1. CoB (Cmcm): HSE06 electronic density of states near the Fermi level (within about 0.2 eV) 0.178 states/eV per atom, average electron speed at the Fermi level 4.641 10⁵ m/s
2. W4Nb3 (R3m): MACE-MPA-0 (machine-learned potential) volume 16.9 Å³/atom
3. Cs4ZnP2 (R-3m), -1.6% (0001) biaxial strain: HSE06 calculated Eg (direct) 1.911 eV
4. stannite-type Cu2HgSiTe4: r2SCAN0 calculated energy band gap 1.58 eV
5. Mg3ZnSe4 (Amm2), under biaxial strain of +2% in the (010) plane, other dimensions fixed: PBEsol (remark: without LO-TO splitting) highest optical phonon frequency at Γ 294 cm^-1
6. InGaAl2N4 (R-3m), +1% biaxial strain in the (0001) plane: PBEsol volume 9.8 Å³/atom
7. SiGe (P-3m1): PBEsol (remark: doubtful: the gap is so narrow that the bands may be crossed or inverted) calculated Eg (direct) 0.055 eV
8. SrAg2Si2 (I4/mmm), on the lattice of SrAg2Zn2: PBEsol+D3 electronic density of states near the Fermi level (within about 0.2 eV) 0.347 states/eV per atom
9. Sn2Ge9Si (P3m1): SevenNet-0 (machine-learned potential) elastic constant C44 8.93 GPa, Poisson's ratio (Hill) 0.389, hardness (Vickers, empirical estimate) 1.597 GPa, polycrystalline longitudinal sound velocity 3.407 km/s, polycrystalline shear wave velocity 1.453 km/s, Debye temperature ΘD from the average sound velocity 166.3 K
10. AlScIn2N4 (R-3m): r²SCAN volume 11.3 Å³/atom
11. Ba2Ag2S2Se (C2/m): PBEsol calculated Eg (direct) 1.143 eV
12. CsH2I (Pmmn): HSE06+BSE binding energy of the lowest Q = 0 exciton 1.060 eV, excitation energy of the lowest-lying bright excitonic state 4.432 eV, refractive index at 589 nm including excitonic effects 1.888
13. MgGdPtGe2 (I-4m2): HSE06 volume 18.8 Å³/atom
14. antiperovskite Sc3InN (Pm-3m), under uniaxial strain of -2% in the [111] direction: r2SCAN+D3(BJ) electronic density of states near the Fermi level (within about 0.2 eV) 0.457 states/eV per atom, strain energy per atom 4.994 meV atom⁻¹, uniaxial stress (tension positive) -4.645 GPa
15. ZnS (P3m1), -1.5% biaxial strain in the (10-10) plane, other dimensions held: r²SCAN (remark: without LO-TO splitting) highest optical phonon frequency at Γ 355 cm^-1 [experiment: unstrained ZnS (F-43m): highest zone-centre phonon 277 cm⁻¹ (Raman scattering at room temperature)]
16. TiAg2Al (Fm-3m): PBEsol (remark: without LO-TO splitting) highest optical phonon frequency at Γ 232 cm^-1
17. BaY2S3 (P-3m1): SevenNet-l3i5 (machine-learned potential) volume 24.4 Å³/atom
18. Mg2HgZn2Te5 (R3m), +4.5% shear, axes [0001] and [11-20]: r²SCAN lowest q = 0 optical phonon frequency ν_opt (minus sign if imaginary) 16.44 cm^-1
19. orthorhombic GeSe, under uniaxial strain of -0.5% in the [010] direction: LDA calculated Eg (direct) 0.736 eV [experiment: unstrained GeSe (orthorhombic layered, Pnma): smallest direct gap 1.21 eV (300 K, photoreflectance)]
20. Nb2Ru (P-3m1): MS0 electronic density of states near the Fermi level (within about 0.2 eV) 0.417 states/eV per atom
21. RbGaGeBr6 (P312): PBEsol G_VRH 4.67 GPa, VRH-averaged elastic modulus E 12.57 GPa, elastic constant C11 25.77 GPa, elastic constant C12 15.68 GPa, elastic constant C13 9.77 GPa
22. YInV2O8 (I-4): PBEsol (remark: without LO-TO splitting) highest optical phonon frequency at Γ 820 cm^-1
23. Ga3BP4 (P-4m2): optB86b-vdW calculated Eg (direct) 0.702 eV
24. MgPd5As (P4/mmm): HSE06 lowest q = 0 optical phonon frequency ν_opt (minus sign if imaginary) 87.36 cm^-1